| Compound | Space group | Case | Method | Remark | Result | experiment |
|---|---|---|---|---|---|---|
| MoW2S3Se3 | Cm, monoclinic | ultrathin sheet, 1 layer | r2SCAN+rVV10 | - | theoretical electronic band gap 1.84 eV | - |
| ZnHgSSe(11-20) surface | P3m1, trigonal | 6.0 Å film | PBE | - | E_vac − E_VBM 5.74 eV | - |
| Zn2HgCd2S5 | R3m, rhombohedral | neutral cadmium-site vacancy (V_Cd) (site 2 of 2), 30-atom cell | r2SCAN+rVV10 | doubtful: the moment doesn't fit the electron count, so bands are partly filled on this k-mesh | net spin magnetization integrated over the cell 1 Bohr magnetons; highest spin moment of any atom 0.200 Bohr magnetons | - |
| manganese ditelluride (MnTe2) | Pa-3, cubic | (001)-oriented surface, 6.4 Å film | PBE | - | net spin moment 1.19 μB/atom | - |
| Ta2K4Sb2O11N | Pm, monoclinic | far pair | B3LYP | - | theoretical HOMO-LUMO energy gap ΔEHL 2.083 eV; net spin magnetization integrated over the cell 2 Bohr magnetons; highest spin moment of any atom 0.641 Bohr magnetons | - |
| ZnMg2O3 | Immm, orthorhombic | - | SCAN | - | theoretical electronic band gap 3.30 eV | - |
| Co2MoTa3 | Fmm2, orthorhombic | - | MACE-MPA-0 (machine-learned potential) | - | atomic volume 15.1 Å³/atom | - |
| TiSSe | P3m1, trigonal | ultrathin sheet, 1 layer | r2SCAN | - | work function Φ 5.52 eV | - |
| CSi3 | P-4m2, tetragonal | neutral carbon on the silicon site (C_Si) (next to 4 Si), 32-atom cell | GFN1-xTB (tight binding) | - | electronic DOS in a window of about ±0.4 eV centered on the Fermi energy 0.073 states/eV per atom | - |
| NiCu3(111) surface | Pm-3m, cubic | 6.1 Å film | PBE | - | electronic DOS in a window of about ±0.2 eV centered on the Fermi energy 0.473 states/eV per atom | - |
| Al3PN2 | Cmc21 | (110) surface, 10.1 Å film | HSE06 | - | E_vac − E_VBM 6.20 eV | - |
| MoPI | P6_3mc, hexagonal | - | r2SCAN | doubtful: it includes the strain energy of another functional's geometry | formation energy 0.00 eV per atom | - |
| GeSi3 | P-6m2, hexagonal | phosphorus-on-silicon substitution (P_Si) (site 3 of 3), 16.7% P | LDA | doubtful | net spin magnetization integrated over the cell 0.000 Bohr magnetons; highest spin moment of any atom 0.000 Bohr magnetons | - |
| silica (SiO2) | I-4, tetragonal | (110)-oriented surface, 12.3 Å film | LDA | - | electron affinity (EA) 4.28 eV | SiO2 (amorphous): electron affinity = 0.9 eV (298 K) |
| Ga7InSe8 | P3m1, trigonal | - | PBE+D3(BJ) | - | theoretical largest spacing between adjacent energy levels near the Fermi level 0.654 eV; theoretical HOMO-LUMO energy gap ΔEHL 0.654 eV | - |
| SnSi4C3Ge2 | Cm, monoclinic | neutral germanium interstitial (Ge_i), 30-atom cell, from the pure elements | SevenNet-l3i5 (machine-learned potential) | - | defect formation energy 0.80 eV | - |
| Pt2Pd4Ge3 | Amm2, orthorhombic | - | r2SCAN | - | theoretical electronic band gap 0.00 eV | - |
| manganese phosphide (MnP) | Pnma, orthorhombic | (100)-oriented surface, 10.4 Å film | LDA | doubtful | theoretical electronic band gap 0.00 eV | bulk MnP (Pnma): band gap = 0 eV (a metal, no gap) |
| tin dioxide (SnO2) | P3_121, trigonal | (0001)-oriented surface, 12.5 Å film | HSE06@PBE | - | theoretical electronic band gap 3.13 eV | bulk SnO2 (P42/mnm): band gap = 3.47 eV (298 K) |
| theta-Al2Cu | I4/mcm | (101) surface, 3.8 Å film | LDA | doubtful: it includes the strain energy of another functional's geometry | surface energy σ 1.37 J/m² | - |
| Hf3S4Se2 | Cm | sheet, 2 layers | r2SCAN | - | hole effective mass (harmonic mean over directions) 0.238 m₀ | - |
| Ga3InO6 | R3, rhombohedral | magnesium-on-gallium substitution (Mg_Ga) (site 1 of 3), 1 in 12 | MACE-MPA-0 (machine-learned potential) | - | substitutional energy -0.94 eV | - |
| ZnMgO2 | Ima2, orthorhombic | - | PBE0@PBE | - | theoretical largest spacing between adjacent energy levels near the Fermi level 4.362 eV; theoretical HOMO-LUMO energy gap ΔEHL 4.362 eV | Mg0.5Zn0.5O (alloy): band gap = 4.5 eV (film) |
| Co6WTa | P4/mmm, tetragonal | - | PBEsol | - | lattice parameter a 5.046 Å; lattice parameter c 3.566 Å; crystal density 13.14 g cm⁻³; mean distance to the closest neighbouring atom 2.499 Å; mean nearest-neighbour (NN) distance of tungsten for a coordination number of 12 2.508 Å | - |